First-principles data

With r2SCAN, we obtain for TiGa2Al (P4/mmm) a volume of 15 Å³ per atom. Calculations on Ru<sub>3</sub>Ge (P4/mmm, No. 123) with r2SCAN yield an energy of the cheapest swap of two unlike atoms of -0.12 eV. Calculations on wurtzite InP (P63mc) with G0W0 with spin-orbit coupling yield a theoretical band gap of 1.5 eV. Experiment gives InP (P63mc) a band gap of 1.42 eV (nanostructure, 300 K, photoluminescence). Calculations on Nb6FeAl (Pm-3) with r2SCAN yield a density of 7.83 g/cm³, an energy above competing phases of 27 meV/atom, a cohesive energy of 5.97 eV/atom and a states at Fermi level of 0.76 per eV per atom. With HSE06, we obtain for Li<sub>2</sub>MnSi<sub>4</sub>O<sub>10</sub> (P-1, No. 2) a theoretical least direct gap of 4.48 eV. With r2SCAN+rVV10, we obtain for the (310) surface of Ni3Bi2S2 (I213) (no spin) a surface energy of 0.9 J/m². With r2SCAN, we obtain for YHf<sub>4</sub>N<sub>4</sub> (I4/m, No. 87) a volume of 13 Å³ per atom. With r2SCAN+U, we obtain for Ca<sub>8</sub>La<sub>8</sub>Mn<sub>7</sub>Fe<sub>8</sub>VO<sub>48</sub> (P1, No. 1) a density of 5.64 g/cm³ and an energy above competing phases of 8 meV/atom. Calculations on scandium vanadate (Cmcm, No. 63) (ion: Cu, by: interstitial, directions: 1) with HSE06 (on a learned potential's structures, which DFT didn't relax again where its forces were small, with any size correction from that potential's own relaxations, and in HSE06's lattice) yield a migration barrier for interstitial Cu along the easiest path, by HSE06 of 1.411 eV. With r2SCAN, we obtain for monoclinic barium magnesium disilicate a formation energy of -3.2 eV per atom. Calculations on Sc<sub>2</sub>TeS<sub>2</sub> (Immm, No. 71) with HSE06 yield a theoretical least direct gap of 2.07 eV and a theoretical band gap with spin-orbit coupling of 1.43 eV. Calculations on Ca3V4O13 (C2/c) with r2SCAN yield an elongation of the equilibrium shape of 1.27, a flatness of the equilibrium shape of 1.38, a share of the equilibrium shape on its main form of face of 37 %, a mean surface energy of the equilibrium shape of 0.46 J/m², a formation energy of a 5 nm particle of -2.828 eV per atom and a sphericity of the equilibrium shape of 0.855.